potassium perchlorate (KClO4) in Pnma, No. 62 by r²SCAN+D3 → static dielectric constant 5.5; vs measured: static permittivity 5.9 (orthorhombic)
half-Heusler hafnium nickel tin in F-43m, No. 216 by PBE+D3 → ΔE_f -0.65 eV/atom
B11 AgTi by GGA-PBE → ΔE_f -0.07 eV/atom; vs measured: formation enthalpy -3.199 kJ/mol, or -0.01658 eV/atom (powder, direct synthesis calorimetry)
Cs2CuNbSe4 in Fddd by r²SCAN-L → ΔE_f -1.13 eV/atom
CTGS (Ca3Ga3TaSi2O14) in P321, No. 150 by HSE06+D3 → theoretical E_g 5.99 eV
SnSr2S3F2 in Pnma, No. 62 by r²SCAN+D3 → ΔE_f -2.47 eV/atom
InCsTe2 in C2/c, No. 15 by GGA-PBE → length of lattice vector a 12.673 Å, b-axis length 12.673 Å, length of lattice vector c 18.498 Å, crystallographic angle β 99.84 degrees
pyrochlore lanthanum zirconate by r²SCAN+rVV10 → isotropic modulus of rigidity 90.4 GPa, effective isotropic Young modulus Y 231 GPa, isotropic Poisson's ratio 0.278, elastic tensor component C11 286 GPa, elastic tensor component C12 118 GPa, elastic tensor component C13 118 GPa; vs measured: shear modulus 94.2 GPa (pyrochlore, ceramic, 298 K, fully dense value, ultrasonic pulse-echo), Young's modulus 239 GPa (powder), Poisson's ratio 0.268 (pyrochlore, 298 K, ultrasonic pulse-echo)
NaI in Fm-3m by optB86b-vdW → ΔE_f -1.32 eV/atom; vs measured: formation enthalpy -288 kJ/mol (298 K)
lithium tetraborate (Li2B4O7) in I41cd, No. 110 by BEEF-vdW → ΔE_f -2.42 eV/atom; vs measured: formation enthalpy -3374.4 kJ/mol (tetragonal, 298 K)
wolframite-type magnesium molybdate by r2SCAN meta-GGA → length of lattice vector a 4.691 Å, b-axis length 5.701 Å, length of lattice vector c 4.884 Å, crystallographic angle β 89.98 degrees
tin thiohypodiphosphate (Sn2P2S6) in Pc, No. 7 by revPBE (remark: it relaxed far from the starting structure) → cell volume per atom 38.8 Å³/atom; vs measured: volume 22.86 Å³/atom (diffraction)
α-copper(I) azide by r²SCAN0 → ΔE_f 0.61 eV/atom; vs measured: formation enthalpy 66.7 kcal/mol (298 K)
antimony sulfobromide (SbSBr) in Pnma, No. 62, on the r2SCAN+rVV10 structure by B3LYP (remark: it relaxed far from the starting structure) → theoretical E_g 2.84 eV; vs measured: optical gap 2.2 eV (approximate, light absorption)
chalcostibite copper antimony disulfide by vdW-DF-cx → cell volume per atom 20.3 Å³/atom; vs measured: volume 20.70 Å³/atom (diffraction)
KAl3(SO4)2(OH)6 in R-3m by HSEsol → bulk elastic modulus 65 GPa
face-centered cubic aluminum by revTPSS → elastic tensor component C33 128 GPa, elastic tensor component C44 41.0 GPa, elastic tensor component C66 41.0 GPa; vs measured: C44 28.3 GPa (at room temperature, on a single crystal)
α-sodium molybdate by BEEF-vdW → length of lattice vector a 9.249 Å; vs measured: a = 9.108 Å (spinel, 298 K)
Cr2SiO4 in Fddd by optB86b-vdW → cell volume per atom 10.8 Å³/atom; vs measured: volume 10.89 Å³/atom (diffraction)
NbIr in P4/mmm by rVV10 → cell volume per atom 16.5 Å³/atom; vs measured: volume 15.68 Å³/atom (diffraction)
cubic V4GaSe8 by optB86b-vdW → ΔE_f -0.75 eV/atom
GdMnO3 in Pnma by BEEF-vdW → ΔE_f -2.67 eV/atom
NaOsO3 in Pnma by HSE06 hybrid DFT → theoretical E_g 1.73 eV; vs measured: band gap 0.1 eV (extrapolated to 0 K, by optical conductivity)
hexagonal tungsten carbide in P-6m2, No. 187 by GGA-PBEsol → isotropic modulus of rigidity 296 GPa, effective isotropic Young modulus Y 715 GPa, isotropic Poisson's ratio 0.209, elastic tensor component C11 736 GPa, elastic tensor component C12 247 GPa, elastic tensor component C13 187 GPa; vs measured: shear modulus 270 GPa (298 K), Young's modulus 717 GPa, Poisson's ratio 0.22 (hexagonal), C11 720 GPa (single crystal, ultrasonic pulse-echo), C12 254 GPa (single crystal, ultrasonic pulse-echo), C13 267 GPa (single crystal)